Simulation summary

formula, symmetry, theory, remark, average volume per atom [Å³/atom], experiment
La4Ni6Pt2SiGe7, I-42m, HSE06 hybrid DFT, -, 17, -
Sn2S3Se, Cm, rev-vdW-DF2, -, 24, -
MnSbS2Cl, Pnma, DFT (PBEsol), not the ground state, 21, -
Sr3Al2Sn2, Immm, r2SCAN meta-GGA, -, 32, volume 31.21 Å³/atom (diffraction)